First-principles data

Q: What does RPBE give for orthorhombic Ni$_{2}$InSb in Immm (at 6 gigapascals)?
A: The density of electronic states g(E) within roughly 0.2 eV on either side of the Fermi level is 0.526 states/eV per atom and the Fermi-surface average of v$_{F}$ is 4.570 10⁵ m/s.

Q: What does rev-vdW-DF2 give for NbReSe4 in P-6m2 (on the lattice of NbReS4)?
A: The mean NN distance is 2.536 Å and the average distance from the Se site to its 3 nearest neighbors is 2.536 Å.

Q: What does SevenNet-l3i5 (machine-learned potential) give for trigonal ordered Mg$_{0.5}$Cd$_{0.5}$S$_{0.5}$Se$_{0.5}$ in P3m1 (-2.4% biaxial strain in (10$\bar{1}$0), no Poisson relaxation)?
A: The strain energy is 10.42 meV atom⁻¹ and the mean biaxial stress (tension positive) is -2.742 GPa.

Q: What does PET-OMAD-S (machine-learned potential) give for trigonal Mg$_{2}$ZnO$_{3}$ in P$\bar{3}$m1 (+2% (0001) biaxial strain)?
A: The strain energy is 6.062 meV atom⁻¹ and the mean biaxial stress (tension positive) is 4.155 GPa.

In the lab, BaCdAsF (P4/nmm) shows a = 4.401 Å (powder).
Task: estimate the PBEsol result for tetragonal BaCdAsF in P4/nmm.
Answer: theoretical density 6.286 g/cc, mean NN distance 2.701 Å, a 4.379 Å, unit-cell parameter c 9.467 Å and average distance from the As site to its 4 nearest neighbors 2.761 Å

Q: What does PBEsol give for tetragonal KMgYN$_{2}$ in P$\bar{4}$m2 (at 1 gigapascals)?
A: The relative change in volume ΔV/V$_{0}$ is -2.550 %.

Task: estimate the PBEsol result for InGaO3 in Cm (+0.75% uniaxial strain along [010]).
Answer: a 12.47 Å, unit-cell parameter b 3.254 Å, unit-cell parameter c 6.026 Å, theoretical density 6.397 g/cc, mean NN distance 1.943 Å and shortest O nearest-neighbour distance 1.851 Å

Measurements on unstrained Te (P3121) find a volume of 34.00 Å³/atom (diffraction).
Q: What does PBE+D3(BJ) give for t-tellurium (-1.5% (10$\bar{1}$0) biaxial strain)?
A: The atomic volume is 31.3 Å³ per atom.

Task: estimate the PET-OMat-S (machine-learned potential) result for MnP-type ruthenium monoarsenide (-3% axial strain in the [001] direction).
Answer: atomic volume 15.6 Å³ per atom

Task: estimate the HSE06@PBE result for rhombohedral CdZn$_{2}$S$_{3}$ in R3.
Answer: computed band gap 2.61 eV

Q: What does GFN1-xTB (tight binding) give for trigonal ordered W$_{0.75}$Mo$_{0.25}$S$_{0.5}$Se$_{1.5}$ in P3m1 ([11$\bar{2}$0] axis strained by +2.4%, remaining dimensions unchanged)?
A: The m$_{h}$* (harmonic average over directions) is 0.752 m_0, the strain energy is 5.415 meV atom⁻¹ and the uniaxial stress (tension positive) is 3.791 GPa.

Experiment gives SiC (3C (zinc blende), F-43m) at ambient pressure a highest zone-centre phonon of 797.5 cm⁻¹ (292 K, FTIR reflectance).
Task: estimate the PBEsol+D3(BJ) result for beta-carborundum (at 6 gigapascals) (remark: without LO-TO splitting).
Answer: highest optical phonon frequency at Γ 827 cm⁻¹

In the lab, ZrTiO4 (Pbcn) shows a formation enthalpy of -2024.1 kJ/mol (298 K).
Q: What does PBE give for rhombohedral ordered Ti$_{0.5}$Zr$_{0.5}$O$_{2}$ in R$\bar{3}$m (remark: doubtful: it includes the strain energy of another functional's geometry)?
A: The ΔE$_{f}$ is -3.03 eV/atom.

Q: What does HSE06@PBE give for monoclinic Ga$_{4}$AlBAs$_{6}$ in Cm?
A: The computed direct band gap is 0.745 eV.

Q: What does PBEsol give for tetragonal ordered HgS$_{0.5}$Se$_{0.5}$ in P$\bar{4}$m2?
A: The bulk modulus K is 55 GPa.

Task: estimate the revPBE result for Ba2ZrTiO6 in P4mm (remark: doubtful: it includes the strain energy of another functional's geometry).
Answer: ΔE$_{f}$ -2.99 eV/atom